InSc2AlO6 (space group Cm)
functional: MACE-MPA-0 (machine-learned potential)
volume: 11.8 Å³ per atom

SnPbGe6Se6Te2 (space group #6)
functional: r2SCAN
volume: 26.1 Å³ per atom

MgSc5Ni4 (space group #123)
functional: MACE-MPA-0 (machine-learned potential)
volume: 17.5 Å³ per atom

BaSrO2 (space group #65)
functional: HSE06
remark: doubtful: two programs disagree under PBEsol
volume: 24.9 Å³ per atom

Pd2Pt2Ni4Si3Ge (space group #6)
functional: r2SCAN
volume: 12.9 Å³ per atom

ScPtCu (space group #107)
functional: SevenNet-l3i5 (machine-learned potential)
volume: 16.0 Å³ per atom

CdCl2-type CoCl2
functional: rev-vdW-DF2
volume: 19.9 Å³ per atom
experiment: volume = 21.09 Å³/atom (diffraction)

TiNb3Co4Cu2 (space group #38)
functional: HSE06
volume: 13.6 Å³ per atom